{"formula": "Al₄GaBN₆", "sg": "Cm, #8", "case": "at 3 GPa", "xc": "DFT (PBE)", "d_max from N to its first coordination shell [Å]": 1.962, "volumetric strain [%]": -1.426}
{"formula": "W5MoN6", "sg": "Imm2", "case": "+4.5% biaxial strain in the (001) plane", "xc": "DFT (r2SCAN)", "electronic DOS in a window of about ±0.4 eV centered on the Fermi energy [states/eV per atom]": 0.391, "strain energy per atom [meV atom⁻¹]": 86.62, "average in-plane stress (tensile positive) [GPa]": 25.69}
{"formula": "GaInP₂", "sg": "P4/mmm, #123", "xc": "LAK", "electronic DOS in a window of about ±0.2 eV centered on the Fermi energy [states/eV per atom]": 0.306}
{"formula": "V3MoO6", "sg": "R3", "xc": "DFT (LDA)", "electronic DOS in a window of about ±0.2 eV centered on the Fermi energy [states/eV per atom]": 0.551, "spin polarization near EF [%]": 65.96, "maximum spin magnetic moment on a single atom [μB]": 1.011}
{"formula": "GaAlPSb", "sg": "Pmm2", "xc": "DFT (PBEsol)", "volume per atom [Å3/atom]": 24.3}
{"formula": "CdSiNSb", "sg": "P3m1, #156", "case": "at 1.5 GPa", "xc": "PBE+D3(BJ)", "calculated electronic band gap [eV]": 0.00}
{"formula": "cuprous nitride", "sg": "P6₃22, #182", "xc": "DFT (PBE)", "volume per atom [Å3/atom]": 11.3, "expt.": "Cu3N (Pm-3m): volume = 13.87 Å³/atom (diffraction)"}
{"formula": "zinc-blende indium(III) antimonide", "xc": "DFT (LDA)", "volume per atom [Å3/atom]": 34.0, "expt.": "volume = 33.98 Å³/atom (diffraction)"}
{"formula": "GaB₅N₃As₃", "sg": "P6̄m2, #187", "xc": "rev-vdW-DF2", "remark": "doubtful", "lattice parameter c [Å]": 19.83, "mean bond length between the As site and its 3 nearest neighbours [Å]": 1.838}
{"formula": "HfSc₂GeO₇", "sg": "Cmc2₁, #36", "xc": "mBJ", "remark": "doubtful", "mh* (harmonic average over directions) [m0]": 2.485}
{"formula": "chalcopyrite magnesium germanium diarsenide", "xc": "PET-OMAD-S (machine-learned potential)", "volume per atom [Å3/atom]": 24.6}
{"formula": "AlKRb₂F₆", "sg": "Fm3̄m, #225", "xc": "TPSS", "ΔHf [eV/atom]": -3.18}
{"formula": "Al₁₀WTa", "sg": "P312, #149", "case": "ε_[112̄0] = +1.2%, uniaxial", "xc": "DFT (r2SCAN)", "volume per atom [Å3/atom]": 15.6}
{"formula": "B2 RuTi", "case": "under biaxial strain of -1.6% in the (110) plane", "xc": "DFT (LDA)", "electronic DOS in a window of about ±0.2 eV centered on the Fermi energy [states/eV per atom]": 0.275, "mean Fermi speed [10⁵ m/s]": 6.795}
{"formula": "Sn₂GeSi", "sg": "P3m1, #156", "xc": "DFT (PBE)", "ΔHf [eV/atom]": 0.10}
{"formula": "cubic ReO3", "sg": "Pm-3m", "case": "-1% uniaxial strain along [001]", "xc": "DFT (LDA)", "volume per atom [Å3/atom]": 12.6, "expt.": "unstrained ReO3 (Pm-3m): volume = 13.02 Å³/atom (diffraction)"}